With r²SCANh, we obtain for Mg2Pb2SnS5 [R3m] (at 4 GPa) a volume of 21.4 Å³ per atom.
Calculations on Rb$_{2}$Ag$_{2}$SeTe [P-6m2] (-2% (10-10) biaxial strain) with r2SCAN meta-GGA (remark: without LO-TO splitting) yield a highest-frequency Γ mode without LO–TO splitting of 161 cm-1.
Calculations on C [Fd-3m] (-1% uniaxial strain along [110]) with DFT (PBEsol) yield an energy difference ΔE with respect to the unstrained lattice of 2.652 meV/atom and a longitudinal stress in uniaxial tension (+) or compression (−) of -12.02 GPa.
Calculations on Cs$_{3}$SbS$_{3}$ [R3m] with PET-MAD-S 1.6+D3(BJ) (machine-learned potential) yield an elastic modulus C$_{44}$ of 10.03 GPa, a Voigt-Reuss-Hill Poisson ratio ν$_{VRH}$ of 0.304, a polycrystalline longitudinal sound velocity of 2.470 km s⁻¹, an aggregate shear-wave velocity V$_{S}$ of 1.310 km s⁻¹ and a Debye temperature from elastic wave velocities of 131.7 K.
With rVV10, we obtain for MnSiO$_{3}$ [Pmma] (fixed CuSiO$_{3}$ cell) a frequency of the lowest Γ-point optical mode (negative values denote imaginary frequencies) of -59.86 cm-1.
With r²SCAN+rVV10, we obtain for MgCdZnTe3 [P63mc] a hole effective mass m$_{h}$* harmonically averaged over directions of 0.336 m₀.
With DFT (PBEsol), we obtain for Y$_{3}$Sc$_{3}$PtSi$_{2}$ [P-62m] (remark: without LO-TO splitting) a highest-frequency Γ mode without LO–TO splitting of 263 cm-1.
Calculations on ordered Mg$_{0.5}$Cd$_{0.5}$Se [I-42d] with HISS+SOC yield a calculated electronic band gap of 2.83 eV.
Calculations on KBeSb [P-6m2] with DFT (PBEsol) yield an elastic modulus C$_{13}$ of 6.02 GPa, an elastic modulus C$_{33}$ of 47.13 GPa, an elastic modulus C$_{44}$ of 13.41 GPa, a Voigt-Reuss-Hill Poisson ratio ν$_{VRH}$ of 0.209, a polycrystalline longitudinal sound velocity of 4.331 km s⁻¹ and an aggregate shear-wave velocity V$_{S}$ of 2.626 km s⁻¹.
Calculations on C15 SrPt$_{2}$ with DFT (PBEsol) yield a bulk modulus of 137 GPa.
Calculations on AgScSe$_{2}$ [I-42d] (fixed AgInSe$_{2}$ cell) with DFT (PBEsol) yield a frequency of the lowest Γ-point optical mode (negative values denote imaginary frequencies) of 25.18 cm-1.
Calculations on zircon LuVO$_{4}$ with MS-B86bl yield a volume of 13.1 Å³ per atom. When LuVO4 (I41/amd) is measured, the volume is 12.80 Å³/atom (298 K, diffraction).
Calculations on ordered Ge$_{0.25}$Si$_{0.75}$O$_{2}$ [Pmmm] with mBJ yield a calculated minimum direct band gap of 5.696 eV.
Calculations on MgCdCu [P4/nmm] with PET-MAD-S 1.6 (machine-learned potential) yield a bulk modulus of 63 GPa.
Calculations on HfNbRuZn [I4/mmm] with DFT-LDA yield a formation energy of -0.24 eV per atom.
Calculations on RhAu2Zn4 [I4/mmm] with HSE06 hybrid DFT yield a D(E) averaged from about 0.2 eV below to about 0.2 eV above E$_{F}$ of 0.211 states/eV per atom.
With AFQMC, we obtain for Na2Be2SbAs [P-6m2] (1 + 1 superlattice) a cohesive energy of 2.880 eV per atom.
Calculations on TiRh$_{5}$ [Cmmm] (uniaxial [001] strain of -2%) with HSE06 hybrid DFT yield a D(E) averaged from about 0.2 eV below to about 0.2 eV above E$_{F}$ of 0.666 states/eV per atom, an energy difference ΔE with respect to the unstrained lattice of 5.094 meV/atom and a longitudinal stress in uniaxial tension (+) or compression (−) of -5.809 GPa.
Calculations on Ba3HfZr2O9 [P-3m1] with DFT (PBEsol) yield an ε$_{s}$ of 62.8.
Calculations on TaAg$_{2}$Cu$_{3}$ [P4mm] with EAM (force field) (remark: doubtful: it relaxed to a cell whose proportions differ from the given one's by over 8%) yield an elastic modulus C$_{11}$ of 200.6 GPa, an elastic modulus C$_{12}$ of 59.05 GPa, an elastic modulus C$_{13}$ of 107.3 GPa, an elastic modulus C$_{33}$ of 128.0 GPa and an elastic modulus C$_{44}$ of 56.56 GPa.
Calculations on YAg [Cmcm] with BEEF-vdW yield a frequency of the lowest Γ-point optical mode (negative values denote imaginary frequencies) of 77.44 cm-1.
With PBEsol+SOC, we obtain for Zr2TiRh [P4/mmm] a D(E) averaged from about 0.2 eV below to about 0.2 eV above E$_{F}$ of 1.343 states/eV per atom.
With DFT (PBEsol), we obtain for Ag$_{2}$S [P2$_{1}$2$_{1}$2$_{1}$] a Voigt–Reuss–Hill shear modulus of 19.19 GPa, an aggregate Young's modulus Y (VRH) of 53.89 GPa, a Voigt-Reuss-Hill Poisson ratio ν$_{VRH}$ of 0.404, a polycrystalline longitudinal sound velocity of 3.885 km s⁻¹, an aggregate shear-wave velocity V$_{S}$ of 1.559 km s⁻¹ and a Debye temperature from elastic wave velocities of 203.0 K. As measured, Ag2S (α, monoclinic, P21/c) has a Debye temperature of 70 K.
With r2SCAN meta-GGA, we obtain for Ti$_{3}$Co$_{2}$Cu [P4/mmm] (-1.5% (001) biaxial strain) (remark: without LO-TO splitting) a highest-frequency Γ mode without LO–TO splitting of 297 cm-1.